We ran PBEsol on orthorhombic yttrium indium oxide ((010) in-plane biaxial strain of +1.6%) and found that its energy relative to the unstrained structure is 4.565 meV atom⁻¹ and its average in-plane stress (tensile positive) is 3.481 GPa.
We ran PBEsol on ordered CdS0.25Se0.75 (Pm, No. 6) ((001) in-plane biaxial strain of +0.8%) (remark: without LO-TO splitting) and found that its highest-frequency Γ mode without LO–TO splitting is 261 cm-1.
When Ba2AuBi (Fm-3m, No. 225) (fixed Ba2AuSb cell) is calculated with M06-HF, the computed minimum direct band gap is 5.397 eV.
When NbMo3Ru4 (P-6m2, No. 187) is calculated with HISS, the N(E) within ~0.2 eV of EF is 0.684 states/eV per atom.
We ran PBEsol on NbIrAgAl (F-43m, No. 216) (remark: without LO-TO splitting) and found that its highest-frequency Γ mode without LO–TO splitting is 256 cm-1.
When MoNi3 (Pm-3n) is calculated with r²SCAN, the volume is 12 Å3/atom. When MoNi3 (Pmmn) is measured, the volume is 11.90 Å³/atom (diffraction).
When BaNbNO2 (P4mm, No. 99) (fixed SrNbNO2 cell) is calculated with PBEsol, the computed electronic band gap is 1.1 eV. Experimentally, unstrained BaNbNO2 (alloy, Pm-3m) has a band gap of 1.7 eV.
We ran PBEsol on CdAlAsS (R3m) and found that its volume is 24 Å3/atom.
We ran r²SCAN on ordered BaGa2Te1.5Se2.5 (Pm, No. 6) and found that its heat of formation is -1.1 eV/atom.
When Ge3N4 (P31c) (+3.6% biaxial strain in the (11-20) plane) is calculated with HSEsol, the computed electronic band gap is 3.3 eV.
We ran rVV10 on Na3Ca3AsSb2 (P-62m) and found that its average electron effective mass is 0.14 m_0.
When ZrZn2Sb (I-4m2, No. 119) is calculated with r²SCAN, the ρλ perpendicular to the c-axis is 15.47 10⁻¹⁶ Ω m² and the c-axis resistivity–mean free path product is 24.32 10⁻¹⁶ Ω m².
When ordered In0.6Ga0.4P0.4Sb0.6 (R3m, No. 160) (+1% strain along the [0001] axis, no transverse cell relaxation) is calculated with r²SCAN (remark: without LO-TO splitting), the highest-frequency Γ mode without LO–TO splitting is 314 cm-1.
We ran PBEsol on LuSbO4 (I4_1/a, No. 88) (fixed LaSbO4 cell) and found that its lowest zone-center optical phonon frequency (negative if imaginary) is 61.08 cm-1.
When ordered Cd0.25Zn0.75S0.5Te0.5 (R3m, No. 160) is calculated with optB86b-vdW (remark: doubtful: it includes the strain energy of another functional's geometry), the heat of formation is -0.5 eV/atom.
We ran r²SCAN on NaCd2GaS4 (I-42m) and found that its volume is 24 Å3/atom.
When La2Zr3Zn2 (R3m) is calculated with PET-MAD-S 1.6 (machine-learned potential), the G_VRH is 17.60 GPa, the Hill-averaged Young's modulus is 47.72 GPa, the elastic stiffness constant C11 is 99.29 GPa, the elastic stiffness constant C12 is 47.62 GPa, the elastic stiffness constant C13 is 31.42 GPa and the elastic stiffness constant C33 is 83.13 GPa.
When MgBe2Sb2 (P-3m1, No. 164) is calculated with WC, the computed electronic band gap is 0.0 eV.
When Ba2CaTe3 (P-3m1) is calculated with LDA (remark: without LO-TO splitting), the highest-frequency Γ mode without LO–TO splitting is 190 cm-1.
We ran PBEsol on Ca2TeCl2 (P-3m1, No. 164) (remark: without LO-TO splitting) and found that its highest-frequency Γ mode without LO–TO splitting is 225 cm-1.
We ran WC on Ni2AuIn (P4/mmm, No. 123) and found that its heat of formation is -0.1 eV/atom.
We ran PET-MAD-S 1.6 (machine-learned potential) on Rb2KPdCl2F4 (I4/m, No. 87) and found that its ω_max(Γ) of the simulation cell is 491.1 cm-1.
We ran PET-OMat-S+D3(BJ) (machine-learned potential) on Hf3Se2S3Te (P1, No. 1) and found that its G_VRH is 25.38 GPa, its Hill-averaged Young's modulus is 60.64 GPa, its ω_max(Γ) of the simulation cell is 303.4 cm-1, its formation energy referenced to the R3 phases of Hf3Se5Te and Hf3S5Te is 0.653 meV atom⁻¹ and its Poisson's ratio (Voigt–Reuss–Hill average) is 0.195.
We ran r²SCAN on InGaNAs (Pm, No. 6) and found that its crystal density is 5.977 g/cm^3, its mean distance to the closest neighbouring atom is 2.171 Å, its unit cell dimension a is 6.543 Å, its b-axis lattice constant is 3.698 Å, its unit-cell edge length c is 6.683 Å and its angle between the a and c axes of the conventional cell is 110.0 deg.
When Ga2PAs (P3m1) (-1% biaxial strain in the (0001) plane) is calculated with PBEsol, the energy relative to the unstrained structure is 2.861 meV atom⁻¹ and the average in-plane stress (tensile positive) is -1.901 GPa.
We ran rev-vdW-DF2 on TiTaSi4 (F222, No. 22) and found that its heat of formation is -0.5 eV/atom.
We ran rVV10 on Ga4GeAs2Se (I-42m) (on the lattice of Ga4GeSb2Se) and found that its computed electronic band gap is 0.0 eV.
We ran LDA on SrCd2Bi2 (P-3m1) and found that its N(E) within ~0.2 eV of EF is 0.057 states/eV per atom.
When TiIrAl (P-62m, No. 189) is calculated with PBEsol, the unit cell dimension a is 7.236 Å, the unit-cell edge length c is 2.952 Å, the crystal density is 9.941 g/cm^3 and the mean distance to the closest neighbouring atom is 2.605 Å.
We ran PBEsol on Ga2Al4N5P (P3m1) (+2.25% biaxial strain in the (11-20) plane, other dimensions held) (remark: without LO-TO splitting) and found that its highest-frequency Γ mode without LO–TO splitting is 741 cm-1.
When Sr4OSe3 (P4/mmm, No. 123) is calculated with evGW0@PBEsol, the computed electronic band gap is 3.4 eV.
When AgCu2Sn (P4mm, No. 99) is calculated with r²SCAN, the computed electronic band gap is 0.0 eV.